Simulation summary

Within PBEsol, the Ta<sub>2</sub>CSe (010) surface (space group #44) (6.4-Å-thick slab) is found to have an average DOS within approximately ±0.2 eV of the Fermi level of 0.400 states/eV per atom.

PdPt2Co3O6 (space group C2/m) was studied in PBEsol, where its calculated energy band gap equals 0.0 eV.

Experimentally, Co (fcc, Fm-3m) has a vacancy formation energy of 1.25 eV (polycrystal, 833 to 1333 K, inferred from quenched-in internal friction, attribution to single vacancies uncertain, quenching). A neutral vacancy (V<sub>Co</sub>) in β-cobalt metal (27 atoms per supercell, pure elements as reference) was studied in EAM (force field), where its E<sub>f</sub> equals 1.6 eV.

A substitutional tantalum impurity at the titanium site (Ta<sub>Ti</sub>) in C49 titanium disilicide (1 out of 10) was studied in r2SCAN, where its average DOS within approximately ±0.4 eV of the Fermi level equals 0.277 states/eV per atom.

W substituting for Zr in ZrN (space group I4/mmm) (under -0.75% of biaxial strain in the (001) plane, 1 in 16) was studied in PET-OMat-S (machine-learned potential), where its energy of substitution equals 3.8 eV.

As measured, Al2Cu (I4/mcm) has a volume of 14.96 Å³/atom (diffraction). Within PBE, fluorite-type Al<sub>2</sub>Cu (space group #225) is found to have an average volume per atom of 16 Å3/atom.

the MoCrAl (110) surface (space group #107) (4.4-Å-thick slab) was studied in PBE (remark: doubtful), where its E<sub>vac</sub> − E<sub>F</sub> equals 4.7 eV.

Within SevenNet-l3i5 (machine-learned potential), AuPb<sub>4</sub> (space group #68) is found to have an average volume per atom of 30 Å3/atom.

As measured, AlAs (zincblende, F-43m) has an electron affinity of 3.5 eV (298 K). Within r2SCAN, the (110) surface plane of aluminium arsenide (AlAs) (18.2-Å-thick slab) is found to have an E<sub>vac</sub> − E<sub>CBM</sub> of 4.3 eV.

Within PBE, the (11-20) surface of InGaSb2 (space group P3m1) (11.1 Å film) is found to have an ionization potential (IP) of 4.5 eV.

Within MACE-MPA-0 (machine-learned potential), Pb<sub>4</sub>SOSeTe (space group #10) is found to have a bulk modulus B<sub>0</sub> of 36 GPa.

Os<sub>4</sub>Cd<sub>3</sub>Si<sub>3</sub> (space group #12) was studied in r2SCAN, where its cell parameter a equals 14.30 Å, its lattice parameter b equals 3.009 Å, its c-axis length equals 7.223 Å, its ρ equals 12.94 g cm⁻³, its average nearest-neighbour interatomic distance equals 2.516 Å and its interaxial angle β in the conventional cell equals 102.5 °.

Within PBE, N substituting for O in ZrO2 (space group P42/nmc) (25% N) is found to have a c-axis length of 5.213 Å, an average distance from the dopant site to its 2 nearest neighbors of 2.172 Å and an atomic volume change ΔΩ/Ω<sub>0</sub> of 2.896 %.

Within MACE-MPA-0 (machine-learned potential), a substitutional sulfur impurity at the nitrogen site (S<sub>N</sub>) (next to 4 Y) in Y<sub>2</sub>CN<sub>3</sub>Br (space group #65) (1 out of 12) is found to have an energy of substitution of 0.7 eV.

Within WC, Sr<sub>2</sub>Al<sub>3</sub>InS<sub>8</sub> (space group #6) is found to have a direction-averaged hole mass m<sub>h</sub> (harmonic mean) of 0.916 mₑ.

Within PET-MAD-S 1.6 (machine-learned potential), Sn<sub>3</sub>Si (space group #115) is found to have a Θ<sub>D</sub> (elastic) of 223.6 K.